indium aluminum phosphide (In3Al2P5) [R3m, #160]
functional: PBE+D3(BJ)
calculated VBM–CBM gap: 1.24 eV
experiment: In3Al2P5 (alloy, P63mc): band gap 2.23 eV (nanostructure, 300 K, photoluminescence)

ScBiSb2Te6, two-dimensional crystal
functional: HSE06
calculated VBM–CBM gap: 1.29 eV